First-principles data

LAK predicts that tetragonal RbSiTe2 (I4/mcm) has a near-Fermi-level density of states (DOS, window half-width ≈ 0.2 eV) of 0.289 states/eV per atom.

r2SCANh predicts that β-oxygen (O) has a magnetization M of 1.0 μ_B/atom.

Measurements on C27H22N2O (P-1) find a = 7.498, b = 10.505, c = 12.782 Å (single crystal, 110 K, single-crystal X-ray diffraction, on the paper's own axes). rVV10 predicts that triclinic C27H22N2O (P-1) (pressurized to 2 GPa) has a lattice parameter a of 6.955 Å, a b lattice parameter of 10.11 Å, a cell length c of 12.49 Å, a density of 1.550 g/cc, a nearest-neighbor distance averaged over all atoms of 1.149 Å and a smallest first-neighbour distance of carbon of 1.081 Å.

hybrid DFT (HSE06) predicts that tetragonal nickel aluminum silicide (Ni12AlSi3) (P4/mmm) (+3% strain applied along the [001] axis) has a calculated energy gap of 0.0 eV.

DFT (LDA) predicts that spinel zinc gallate (Fd-3m) (+0.8% strain applied along the [001] axis) has an electron effective mass of 0.24 m₀.

WC gives rhombohedral lithium lanthanum iron oxide (LiLa2FeO6) (R-3) (remark: not the ground state) a highest spin magnetic moment among all atomic sites of 2.284 μB.

DFT-PBEsol predicts that Cs2GeTe2 (Ibam) has a volume per atom of 45 Å³/atom.

evGW0@r2SCAN gives HP1-silicon disulfide (+2.4% [010]/[100] shear strain) a calculated energy gap of 5.2 eV.

r2SCAN+D3(BJ) predicts that trigonal titanium tin sulfide (TiSn3S8) (P3m1) (+1% strain applied along the [1-100] axis) has a lattice parameter a of 3.628 Å, a cell length c of 23.58 Å, a density of 4.105 g/cc, a nearest-neighbor distance averaged over all atoms of 2.530 Å, a smallest first-neighbour distance of titanium of 2.461 Å and a largest Ti–ligand distance in the first coordination shell of 2.481 Å.

DFT (r2SCAN) predicts that tetragonal ordered InTe0.5S0.5 (P4/mmm) has a volume per atom of 27 Å³/atom.

DFT-PBEsol gives tetragonal Y3Si2C2 (I4/mmm) a stiffness matrix element C33 of 207.0 GPa, a stiffness matrix element C44 of 34.64 GPa, a VRH Poisson's ratio of 0.289, a polycrystalline P-wave velocity of 5.985 km/s, a transverse elastic wave velocity in the polycrystal of 3.262 km/s and a Debye temperature Θ_D from the average sound velocity of 418.3 K.

DFT (r2SCAN) gives tetragonal HfCuIr2Co2Al2 (P-4m2) (+3% biaxial (001) strain at constant perpendicular cell length) (remark: doubtful) a strain energy per atom of 32.67 meV/atom.

vdW-DF-cx gives trigonal HfNbS3Te (P3m1) ([1-100] axis strained by +1.5%, remaining dimensions unchanged) a near-Fermi-level density of states (DOS, window half-width ≈ 0.2 eV) of 0.551 states/eV per atom.

PET-OMat-S (machine-learned potential) gives monoclinic In2Ga4PSb5 (Cm) a volume per atom of 30 Å³/atom.

DFT-PBEsol gives tetragonal barium niobium oxide (Ba2NbO4) (I4/mmm) (remark: without LO-TO splitting) a maximum zone-center phonon frequency (no LO-TO splitting) of 534 cm⁻¹.

BLYP+D3(BJ) predicts that Cd6S5Se (R3m) has a hole effective mass (harmonic mean over directions) of 0.375 m₀.

DFT (r2SCAN) gives CaCuOS (P63mc) a near-Fermi-level density of states (DOS, window half-width ≈ 0.2 eV) of 0.740 states/eV per atom.

DFT (r2SCAN) predicts that orthorhombic lithium uranate (Li2UO4) (Cmmm) (remark: doubtful) has an electron effective mass of 8.86 m₀.

PET-OMat-S (machine-learned potential) predicts that orthorhombic Ta9Cu intermetallic (Cmmm) has a minimum optical phonon frequency ω_min at the Γ point (imaginary modes negative) of 20.02 cm⁻¹.

DFT-PBEsol gives monoclinic K2N2Cl (C2/m) (+2.25% strain applied along the [100] axis) a volume per atom of 23 Å³/atom.

DFT-PBEsol gives triclinic Au8SiGe3S12 (P1) (keeping the Ag8SiGe3S12 lattice) an electron effective mass of 0.80 m₀.

DD-RSH-CAM gives trigonal La2STeH2 (P-3m1) (+2% strain applied along the [1-100] axis) a calculated smallest valence-to-conduction band gap at the same k-point of 2.575 eV.

r2SCAN+D3(BJ) gives monoclinic C16H6F4N2O2 (P21/c) (pressurized to 2 GPa) (remark: doubtful) a hole effective mass (harmonic mean over directions) of 3.850 m₀.

PET-OMat-S (machine-learned potential) gives orthorhombic GaBPAs (Pmm2) a Debye temperature Θ_D from the average sound velocity of 483.6 K.